First-principles data

* Ba$_{3}$ZnAs$_{2}$O (P4/mmm): SevenNet-l3i5 (machine-learned potential) bulk elastic modulus 25 GPa
* VPd (P4/mmm): PET-OMat-S (machine-learned potential) bulk elastic modulus 183 GPa
* La$_{4}$Ru$_{4}$AlGa (C2): HSEsol calculated E$_{gap}$ 0.00 eV
* Cd$_{2}$SeTe (P-4m2), uniaxially strained by +1% along [100]: CHGNet 0.3.0+D3(BJ) (machine-learned potential) (remark: without LO-TO splitting) ω$_{max}$(Γ) 134 cm-1
* layered perovskite Sr$_{2}$MoO$_{4}$, uniaxially strained by +1% along [001]: r2SCAN V/N 14.2 A^3/atom
* PuRh$_{3}$ (Pm-3m), biaxial ε$_{∥}$ = +1%, (110) plane: PET-OMat-S (machine-learned potential) V/N 16.6 A^3/atom; vs lab value: unstrained PuRh3 (Pm-3m): volume = 16.51 Å³/atom (diffraction)
* B$_{2}$AsBi (R3m), uniaxially strained by +1% along [11-20]: PET-MAD-S 1.6+D3(BJ) (machine-learned potential) total energy per atom referenced to zero strain 1.008 meV per atom, σ$_{uniaxial}$ (tensile > 0) 1.958 GPa
* CoAu$_{7}$ (I4/mmm): EAM (force field) (remark: not the ground state; without LO-TO splitting) ω$_{max}$(Γ) 155 cm-1
* Sc$_{2}$HfPd (P4/mmm): N12-SX calculated E$_{gap}$ 0.00 eV
* Cr$_{6}$SnSi (R-3): r2SCAN (remark: doubtful) average nearest-neighbor distance 2.219 Å
* NaAuS2 (C2/m), on the lattice of NaAuSe2: r2SCAN calculated minimum direct band gap 1.234 eV
* BaAu$_{2}$SiS$_{3}$Se (P1), P1 chemical order, 40% hetero-pairs: r2SCAN ΔE relative to the P1 ordered structure (50% unlike pairs) -0.947 meV per atom
* Hf$_{2}$NbTe$_{6}$ (C2/m): SevenNet-0 (machine-learned potential) (remark: doubtful: it includes the strain energy of another functional's geometry) E$_{f}$ -0.70 eV atom⁻¹
* HfPt$_{2}$Se$_{3}$Te$_{3}$ (P3m1): r2SCAN+D3(BJ) density of states within about 0.2 eV of the Fermi energy 0.222 states/eV per atom, shear modulus (VRH average) 27.55 GPa, Hill Young's modulus E$_{H}$ 67.36 GPa, elastic stiffness constant C$_{11}$ 133.3 GPa, elastic stiffness constant C$_{12}$ 36.01 GPa, elastic stiffness constant C$_{13}$ 21.64 GPa
* monoclinic BaAgBiS3 (#11): MVS calculated E$_{gap}$ 1.75 eV
* CoTi3Cu4 (P4mm), +5.4% shear strain between [110] and [001]: r2SCAN power reflection coefficient at 589 nm 61.61 %, RI at 589 nm 2.669, optical extinction coefficient at a wavelength of 589 nm 3.788, RI at 193 nm 1.033, optical extinction coefficient at a wavelength of 193 nm 1.944
* NiCo6Ge (P-6m2): MS-PBEl magnetic moment per atom 1.27 μB per atom
* AlSbSe (P2$_{1}$/m): r2SCAN+D3(BJ) calculated minimum direct band gap 1.851 eV
* antiperovskite Ca$_{3}$SnO, uniaxially strained by +1.5% along [111]: r2SCAN-L V/N 22.5 A^3/atom; vs lab value: unstrained Ca3SnO (Pm-3m): volume = 22.59 Å³/atom (diffraction)
* Fe2CoGe (P4/mmm): LDA magnetic moment per atom 1.30 μB per atom; vs lab value: Fe2CoGe (F-43m): saturation moment per atom = 1.35 μB (polycrystal, 5 K, SQUID magnetometry at 5 T)
* BaSrTiS4 (P21/m): PBEsol0 calculated E$_{gap}$ 3.85 eV
* BaSrCa$_{4}$P$_{2}$Sb$_{2}$ (I4mm): r2SCAN E$_{f}$ -1.21 eV atom⁻¹
* PdAu2In4 (R-3m): vdW-DF-C09 density of states within about 0.2 eV of the Fermi energy 0.371 states/eV per atom
* purple plague (AuAl2) (Fm-3m), +1% uniaxial strain along [110]: HSE06 calculated E$_{gap}$ 0.00 eV; vs lab value: unstrained AuAl2 (Fm-3m): band gap = 0 eV (a metal, no gap)
* CsAsH (C2/m): r2SCAN50 calculated E$_{gap}$ 3.45 eV
* VSn$_{3}$Se$_{8}$ (P-3m1): r2SCAN+D3(BJ) E$_{f}$ -0.48 eV atom⁻¹
* Ga$_{2}$TeSe$_{4}$ (I4/m), uniaxially strained by +2% along [001]: CAM-B3LYP calculated E$_{gap}$ 4.81 eV
* CdAg3 (P63/mmc), +1.5% biaxial strain in the (0001) plane: r2SCAN perpendicular strain ε$_{⊥}$ along the (0001) normal -1.532 %
* MnAl (manganese aluminum) (P4/mmm), uniaxially strained by -0.75% along [001]: r2SCAN magnetic moment per atom 1.33 μB per atom
* Mg2HgZnS4 (I-42m), +1.5% shear strain between [100] and [001]: r2SCAN CBM effective mass 0.22 m₀
* Hf$_{3}$Ga$_{3}$Al$_{2}$ (Pmmm), in the unit cell of Ti$_{3}$Ga$_{3}$Al$_{2}$: HSE06 elastic Debye temperature θ$_{D}$ 429.1 K
* HfTiSiGe (P21/m), +0.8% biaxial strain in the (001) plane: PBEsol density of states within about 0.2 eV of the Fermi energy 0.373 states/eV per atom, total energy per atom referenced to zero strain 1.563 meV per atom, mean in-plane stress σ$_{∥}$ (positive = tensile) 1.970 GPa